Calculated properties

With r²SCAN+U, we obtain for a random alloy of Ta2V0.25Cr0.75O6 in P42/mnm an atomic volume of 11.6 Å^3/atom. With DFT-r2SCAN, we obtain for ordered ZnSn0.5Ge0.5As2 in I-4, No. 82 an atomic volume of 23.9 Å^3/atom. With DFT-r2SCAN, we obtain for a statistically disordered mixed crystal of GdTaxNb1−xO4 (x = 0.125) in C2/c, No. 15 an atomic volume of 12.7 Å^3/atom. Calculations on a random alloy of BN0.75P0.25 in P21/m with r²SCAN+rVV10 (remark: The cell didn't keep the structure that is given, since its atoms moved up to 1.9 Å from their sites and it was strained by 19%, so its values are those of a distorted form) yield an atomic volume of 12.8 Å^3/atom. With r²SCAN+rVV10, we obtain for chalcopyrite-ordered In0.5Ga0.5As an atomic volume of 25.1 Å^3/atom. With r²SCAN+rVV10, we obtain for LaBiOSe2 in P4/nmm, No. 129 an atomic volume of 24.9 Å^3/atom. With DFT-r2SCAN, we obtain for Ruddlesden-Popper Sr2SnO4 in I4/mmm, No. 139 an atomic volume of 14.8 Å^3/atom. With DFT-r2SCAN, we obtain for TiNbC2 in R-3m, No. 166 an atomic volume of 10.7 Å^3/atom. With DFT-r2SCAN, we obtain for a statistically disordered mixed crystal of ScxNp1−xN (x = 0.5) in Fm-3m, No. 225 an atomic volume of 13.3 Å^3/atom. Calculations on CsOsP in P4/nmm, No. 129 with r²SCAN+rVV10 yield an atomic volume of 32.3 Å^3/atom. With r²SCAN+rVV10, we obtain for PaH2Cl2 in R-3m an atomic volume of 16.5 Å^3/atom. With r²SCAN+rVV10, we obtain for La6CN2 in C2/m, No. 12 an atomic volume of 26.4 Å^3/atom. Calculations on KLa2Cl7 in Cmmm, No. 65 with r²SCAN+rVV10 yield an atomic volume of 33.8 Å^3/atom. With DFT-r2SCAN, we obtain for a statistically disordered mixed crystal of BaxCa1−xMoO4 (x = 0.35) in I41/a, No. 88 an atomic volume of 14.3 Å^3/atom. Calculations on BaPt2P3 in P21/c, No. 14 with DFT-r2SCAN yield an atomic volume of 22.6 Å^3/atom. Calculations on Y5Mo2O12 in C2 with r²SCAN+U yield an atomic volume of 13.2 Å^3/atom. As measured, Y5Mo2O12 (C2/m) has a volume of 13.10 Å³/atom (diffraction).